ceria (CeO₂), under 6 GPa by DFT (LDA) → volume 13 Å³ per atom [lab value: CeO2 (Fm-3m) at ambient pressure: volume 13.20 Å³/atom (diffraction)]
cubic BaF2 (Fm-3m), at 6 GPa by PET-OMAD-S+D3(BJ) (machine-learned potential) → volume 18 Å³ per atom [lab value: BaF2 (Fm-3m) at ambient pressure: volume 19.86 Å³/atom (diffraction)]
Ba₃CdO₄ (Pm3̄m) by PBE+D3 → volume 20 Å³ per atom
B₂NP (P3m1), -1.5% (0001) biaxial strain by DFT-PBEsol → energy relative to the unstrained cell 6.911 meV/atom, mean in-plane stress, positive in tension -7.926 GPa